Computed values

Calculations on tetragonal Al1 In2 Sb3 (space group I4/mmm) (-1.5% uniaxial deformation along [110]) with DFT (r2SCAN) yield a lattice parameter a of 4.201 angstrom, a unit cell dimension c of 17.98 angstrom, a calculated density of 6.510 g cm⁻³, a mean nearest-neighbour distance of 2.901 angstrom, a shortest In–neighbor distance in the first coordination shell of 2.948 angstrom and a longest center-to-vertex distance in the In coordination polyhedron of 3.088 angstrom.
Experimentally, Se (hexagonal, P3121) at ambient pressure has a density of 4.819 g/cm³ (293 K). Calculations on orthorhombic Se (space group Cmme) (under an applied pressure of 1.5 GPa) with r2SCAN+D3(BJ) yield a lattice parameter a of 4.131 angstrom, a lattice parameter b of 9.996 angstrom, a unit cell dimension c of 5.272 angstrom, a calculated density of 4.819 g cm⁻³, a mean nearest-neighbour distance of 2.154 angstrom and a shortest Se–neighbor distance in the first coordination shell of 2.154 angstrom.
With DFT (r2SCAN), we obtain for Hf2Zr2N3 (space group R3m) (-0.8% uniaxial strain along [0001]) a lattice parameter a of 3.213 angstrom, a unit cell dimension c of 31.58 angstrom, a calculated density of 10.26 g cm⁻³, a mean nearest-neighbour distance of 2.256 angstrom, a shortest N–neighbor distance in the first coordination shell of 2.216 angstrom and a longest center-to-vertex distance in the N coordination polyhedron of 2.299 angstrom.
With DFT (r2SCAN), we obtain for orthorhombic La2 Pd1 Pt1 (space group Pmc2<sub>1</sub>) a lattice parameter a of 4.647 angstrom, a lattice parameter b of 5.811 angstrom, a unit cell dimension c of 7.511 angstrom, a calculated density of 9.485 g cm⁻³ and a mean nearest-neighbour distance of 3.024 angstrom.
When SiO2 (P3221) is measured, a = 4.9, c = 5.397 Å (α-quartz, single crystal) and the density is 2.65 g/cm³ (β-quartz (low-temperature, trigonal), 298 K). With hybrid DFT (HSE06), we obtain for alpha-quartz SiO<sub>2</sub> a lattice parameter a of 4.990 angstrom, a unit cell dimension c of 5.475 angstrom, a calculated density of 2.535 g cm⁻³, a mean nearest-neighbour distance of 1.610 angstrom, a shortest O–neighbor distance in the first coordination shell of 1.610 angstrom and a longest center-to-vertex distance in the O coordination polyhedron of 1.613 angstrom.
With DFT (r2SCAN), we obtain for rhombohedral Hg5 S1 Se1 Te3 (space group R3m) a lattice parameter a of 4.512 angstrom, a unit cell dimension c of 55.22 angstrom, a calculated density of 7.658 g cm⁻³ and a mean nearest-neighbour distance of 2.714 angstrom.
With hybrid DFT (HSE06), we obtain for trigonal O6 Ra1 Sb2 (space group P-31m) (ε<sub>biax</sub> = -1.5% in the (0001) plane) a lattice parameter a of 5.254 angstrom, a unit cell dimension c of 6.060 angstrom, a calculated density of 6.481 g cm⁻³, a mean nearest-neighbour distance of 2.072 angstrom, a shortest Sb–neighbor distance in the first coordination shell of 1.984 angstrom and a longest center-to-vertex distance in the Sb coordination polyhedron of 1.984 angstrom.
In the lab, Fe3Ge (Fm-3m) shows a = 5.77 Å (nanostructure, HAADF-STEM). With DFT (PBEsol), we obtain for D03 Fe<sub>3</sub>Ge (+1.5% uniaxial deformation along [111]) a lattice parameter a of 5.649 angstrom, a calculated density of 8.850 g cm⁻³, a mean nearest-neighbour distance of 2.436 angstrom, a shortest Ge–neighbor distance in the first coordination shell of 2.436 angstrom, a longest center-to-vertex distance in the Ge coordination polyhedron of 2.477 angstrom and a mean transverse strain ε<sub>trans</sub> of -0.351 %.
Calculations on triclinic C<sub>20</sub>H<sub>16</sub>Br<sub>2</sub> (space group P-1) (ε<sub>biax</sub> = -0.8% in the (001) plane) with HSE06+D3 yield a lattice parameter a of 4.423 angstrom, a lattice parameter b of 7.418 angstrom, a unit cell dimension c of 12.54 angstrom, a calculated density of 1.726 g cm⁻³, a mean nearest-neighbour distance of 1.180 angstrom and a shortest H–neighbor distance in the first coordination shell of 1.082 angstrom.
Calculations on tetragonal B2 Fe3 (space group P4/mbm) (under an applied pressure of 6 GPa) with DFT (PBEsol) yield a lattice parameter a of 5.401 angstrom, a calculated density of 7.668 g cm⁻³, a mean nearest-neighbour distance of 2.019 angstrom, a shortest Fe–neighbor distance in the first coordination shell of 2.124 angstrom, a longest center-to-vertex distance in the Fe coordination polyhedron of 2.149 angstrom and a ΔV/V<sub>0</sub> of -2.158 %.
Calculations on trigonal Mo1 S5 Se1 Sn2 (space group P3m1) with rev-vdW-DF2 yield a lattice parameter a of 3.569 angstrom, a unit cell dimension c of 17.62 angstrom, a calculated density of 4.890 g cm⁻³ and a mean nearest-neighbour distance of 2.546 angstrom.
Calculations on orthorhombic Pb1 Rb2 Te2 (space group Ibam) (ε<sub>biax</sub> = +0.75% in the (001) plane) with hybrid DFT (HSE06) yield a lattice parameter a of 8.545 angstrom, a lattice parameter b of 14.82 angstrom, a unit cell dimension c of 7.619 angstrom, a calculated density of 4.361 g cm⁻³, a mean nearest-neighbour distance of 3.370 angstrom and a shortest Te–neighbor distance in the first coordination shell of 3.153 angstrom.
Calculations on triclinic S1 Se3 Sn2 (space group P-1) with r2SCAN+D3(BJ) yield a lattice parameter a of 6.642 angstrom, a lattice parameter b of 7.564 angstrom, a unit cell dimension c of 7.565 angstrom, a calculated density of 5.414 g cm⁻³ and a mean nearest-neighbour distance of 2.645 angstrom.
With DFT (r2SCAN), we obtain for tetragonal Mn1 Pt9 Zr2 (space group P4/mmm) a lattice parameter a of 3.995 angstrom, a unit cell dimension c of 11.92 angstrom, a calculated density of 17.40 g cm⁻³ and a mean nearest-neighbour distance of 2.802 angstrom.
With r2SCAN+D3(BJ), we obtain for trigonal Nb1 S2 Se4 Sn2 (space group P3m1) (ε<sub>biax</sub> = +2.4% in the (0001) plane) a lattice parameter a of 3.690 angstrom, a unit cell dimension c of 18.28 angstrom, a calculated density of 5.474 g cm⁻³, a mean nearest-neighbour distance of 2.680 angstrom, a shortest Se–neighbor distance in the first coordination shell of 2.728 angstrom and a longest center-to-vertex distance in the Se coordination polyhedron of 3.281 angstrom.
Calculations on trigonal C7 Ge8 Si1 (space group P3m1) (ε<sub>biax</sub> = +1.6% in the (0001) plane) with r2SCAN+rVV10 yield a lattice parameter a of 2.969 angstrom, a unit cell dimension c of 29.44 angstrom, a calculated density of 5.122 g cm⁻³, a mean nearest-neighbour distance of 1.896 angstrom, a shortest C–neighbor distance in the first coordination shell of 1.569 angstrom and a longest center-to-vertex distance in the C coordination polyhedron of 1.975 angstrom.
Measurements on AgBr (Fm-3m) at ambient pressure find a density of 6.47 g/cm³ (single crystal, 293 K). With DFT (PBEsol), we obtain for AgBr (space group P63mc) (at 3 GPa) a lattice parameter a of 4.327 angstrom, a unit cell dimension c of 6.634 angstrom, a calculated density of 5.798 g cm⁻³, a mean nearest-neighbour distance of 2.589 angstrom and an average of the 4 shortest interatomic distances from the Ag site of 2.601 angstrom.
With DFT (r2SCAN), we obtain for Hf2OCl5 (space group I4/mmm) (-1% biaxial strain in the (001) plane) a lattice parameter a of 6.929 angstrom, a unit cell dimension c of 8.949 angstrom, a calculated density of 4.253 g cm⁻³, a mean nearest-neighbour distance of 2.276 angstrom, a shortest O–neighbor distance in the first coordination shell of 1.930 angstrom and a longest center-to-vertex distance in the O coordination polyhedron of 1.930 angstrom.
Calculations on tetragonal Mo1 W1 (space group P4/nmm) with DFT (r2SCAN) yield a lattice parameter a of 3.159 angstrom, a unit cell dimension c of 6.319 angstrom, a calculated density of 14.73 g cm⁻³ and a mean nearest-neighbour distance of 2.734 angstrom.
Calculations on monoclinic Ag2 Ba1 Ge1 S1 Se3 (space group Cm) (ε<sub>biax</sub> = -0.75% in the (010) plane) with DFT (r2SCAN) yield a lattice parameter a of 8.294 angstrom, a lattice parameter b of 10.10 angstrom, a unit cell dimension c of 6.420 angstrom, a calculated density of 5.577 g cm⁻³, a mean nearest-neighbour distance of 2.505 angstrom and a shortest Ag–neighbor distance in the first coordination shell of 2.612 angstrom.
With DFT (r2SCAN), we obtain for tetragonal Au3 Fe1 Ti4 (space group P4/mmm) (ε<sub>biax</sub> = +1.5% in the (110) plane) a lattice parameter a of 2.903 angstrom, a unit cell dimension c of 15.13 angstrom, a calculated density of 10.92 g cm⁻³, a mean nearest-neighbour distance of 2.724 angstrom, a shortest Fe–neighbor distance in the first coordination shell of 2.519 angstrom and a longest center-to-vertex distance in the Fe coordination polyhedron of 2.575 angstrom.
With DFT (r2SCAN), we obtain for rhombohedral O8 Sr3 Ta2 (space group R-3m) a lattice parameter a of 5.949 angstrom, a unit cell dimension c of 20.13 angstrom, a calculated density of 6.078 g cm⁻³, a mean nearest-neighbour distance of 1.993 angstrom, a shortest O–neighbor distance in the first coordination shell of 1.838 angstrom and a longest center-to-vertex distance in the O coordination polyhedron of 1.859 angstrom.
Calculations on NbWSe2Te2 (space group P3m1) (+1% biaxial strain in the (0001) plane) with r2SCAN+rVV10 yield a lattice parameter a of 3.536 angstrom, a unit cell dimension c of 27.07 angstrom, a calculated density of 7.816 g cm⁻³, a mean nearest-neighbour distance of 2.657 angstrom, a shortest Te–neighbor distance in the first coordination shell of 2.724 angstrom and a longest center-to-vertex distance in the Te coordination polyhedron of 2.801 angstrom.
With r2SCAN+D3(BJ), we obtain for SbSe (space group Imm2) a lattice parameter a of 3.925 angstrom, a lattice parameter b of 14.33 angstrom, a unit cell dimension c of 4.144 angstrom, a calculated density of 5.722 g cm⁻³, a mean nearest-neighbour distance of 2.666 angstrom and a shortest Sb–neighbor distance in the first coordination shell of 2.666 angstrom.